formula, space group, case, theory, remark, result, expt.
HfNI, -, "sheet, -2% biaxial strain in its plane", PET-OMat-S+D3(BJ) (machine-learned potential), without LO-TO splitting, highest zone-center phonon frequency 619 cm⁻¹, -
LiNaClBr, R3m, -, GW (G0W0@PBE), -, calculated band gap 7.00 eV, -
SnMg2SiO6, R3, cell parameters taken from Mg2GeSiO6, PBEsol, without LO-TO splitting, highest zone-center phonon frequency 756 cm⁻¹, -
Pb3GeSe4, -, freestanding sheet, PBE, -, formation energy -0.23 eV per atom, -
Ti2Ta3C5, C2/m, +1.5% [010] uniaxial strain, SCAN, -, density of states within about 0.2 eV of the Fermi level 0.285 states/eV per atom, -
BiRu3Hf3AsP, P-6, at 10 gigapascals, PBEsol, -, density of states within about 0.2 eV of the Fermi level 0.438 states/eV per atom, -
Ba2FeTaO6, P4/mmm, -2% biaxial strain in the (001) plane, PBE, not the ground state, lattice constant a 3.957 Å; lattice constant c 8.705 Å; density 7.400 g/cm³; mean distance to the nearest neighbour 2.147 Å; shortest distance from Ta to its first shell of neighbours 1.979 Å; longest distance from Ta to its first shell of neighbours 1.996 Å, -
LiBr (lithium bromide), P63mc, cell parameters taken from LiCl, PBEsol, -, mean distance to the nearest neighbour 2.355 Å; mean distance from the Br site to its 4 nearest neighbours 2.357 Å, -
InSb, P4/mmm, on the lattice of BiSb, PET-OMat-S (machine-learned potential), -, lowest optical phonon at the zone centre (negative if imaginary) -31.44 cm⁻¹, -
K3As (tripotassium arsenide), P63/mmc, -, PBE, -, calculated smallest direct gap 0.260 eV, -
GaIn2AsSb2, P3m1, +2% [1-100] uniaxial strain, PBE, without LO-TO splitting, highest zone-center phonon frequency 200 cm⁻¹, -
Cu5Mg3O8, Pm, -, LDA, -, density 4.878 g/cm³; mean distance to the nearest neighbour 1.917 Å; lattice constant a 5.461 Å; lattice constant b 3.159 Å; lattice constant c 10.23 Å; β of the conventional cell 90.03 °, -
CsCl-type lithium auride, Pm-3m, (111)-plane biaxial strain: +2%, r2SCAN, doubtful, lattice constant a 3.110 Å; mean distance to the nearest neighbour 2.640 Å; shortest distance from Li to its first shell of neighbours 2.640 Å; longest distance from Li to its first shell of neighbours 2.711 Å, -
ZnMgO2, P3m1, (0001)-plane biaxial strain: +2.4%, HSE06@PBE, -, calculated smallest direct gap 3.422 eV, "ZnMgO2 (alloy, P63mc): band gap 4.5 eV (film)"
WSSe, P-6m2, "P-6m2 chemical order, 35% hetero-pairs", PBEsol, doubtful: it includes the strain energy of another functional's geometry, formation energy -0.75 eV per atom, -
Ti12BCSi4, P-62m, (0001)-plane biaxial strain: +1.6%, PBE, -, lattice constant a 6.866 Å; lattice constant c 6.499 Å; density 4.440 g/cm³; mean distance to the nearest neighbour 2.488 Å; shortest distance from Si to its first shell of neighbours 2.651 Å; longest distance from Si to its first shell of neighbours 2.681 Å, -